Calculated properties

Formula; Space group; Theory; Volume per atom [Å³/atom]; observed
half-Heusler ScNiBi; No. 216; DFT-PBEsol; 20; -
2H ε-GaSe; -; PBE+D4; 24; volume 24.14 Å³/atom (diffraction)
LuGaO3; P63/mmc; SevenNet-l3i5 (machine-learned potential); 12; -
InGa2Al3N6; P31m; DFT-PBE; 12; -